DFT results

| crystal | space group | system | measured | functional | remark | result |
|---|---|---|---|---|---|---|
| NaAgI6 (sodium silver iodide) | P-1, #2 | (001) in-plane biaxial strain of +1.5%, no out-of-plane cell relaxation | - | LC-ωPBE | doubtful: it relaxed to a cell whose proportions differ from the given one's by over 8% | calculated band gap Eg 5.5 eV |
| PtRbO6I | P312, #149 | - | - | r2SCAN | without LO-TO splitting | highest optical phonon frequency at Γ 670 cm-1 |
| NpAsS | P4/nmm, #129 | - | a = 3.883, c = 8.344 Å (ZrSiS type) | PBEsol | - | mass density 9.997 g cm⁻³; average nearest-neighbor distance 2.717 Å; unit-cell parameter a 3.797 Å; c 7.928 Å; ⟨d⟩ from the S site to its 5 NNs 2.736 Å |
| L12 Cu3Pd | Pm-3m, #221 | uniaxial [001] strain of +1% | unstrained Cu3Pd (Pm-3m): volume = 12.56 Å³/atom (diffraction) | PET-OMAD-S (machine-learned potential) | - | volume per atom 12 Å3/atom |
| Ru2Pt3Ag3 | Pmm2 | - | - | SevenNet-l3i5 (machine-learned potential) | - | E_f 0.3 eV/atom |
| Al6In2As7P | P3m1, #156 | - | - | SCAN+rVV10 | - | calculated min. direct gap 1.384 eV |
| carbon dioxide | P42/mnm, #136 | under an applied pressure of 1.5 GPa | - | PBEsol+D3(BJ) | doubtful | orientationally averaged effective hole mass (harmonic average) 2.614 m0 |
| calcium titanate | I4/m, #87 | in the PbTiO3 lattice | unstrained CaTiO3 (orthorhombic perovskite, Pnma): smallest direct gap = 3.5 eV (Gamma-Gamma, approximate) | HSE06 | - | calculated min. direct gap 4.432 eV |
| Hf3Br2Cl4 | P3m1, #156 | under biaxial strain of -0.75% in the (0001) plane | - | HSE06+D3 | - | calculated band gap Eg 1.1 eV |
| TiRu2Al5 intermetallic | Cm, #8 | - | - | AM05 | doubtful: it includes the strain energy of another functional's geometry | E_f -0.3 eV/atom |
| Nb4Mn | I4/m | - | - | r2SCAN+rVV10 | - | calculated band gap Eg 0.0 eV |
| ZnHg5S2Te4 | P3m1, #156 | in the Cd5ZnS2Te4 lattice | - | SOGGA | - | C44 12.00 GPa; Voigt-Reuss-Hill Poisson ratio ν_VRH 0.374; vL (polycrystal) 3.030 km/s; shear sound speed (polycrystalline) 1.358 km/s; θD from the mean sound velocity 147.7 K |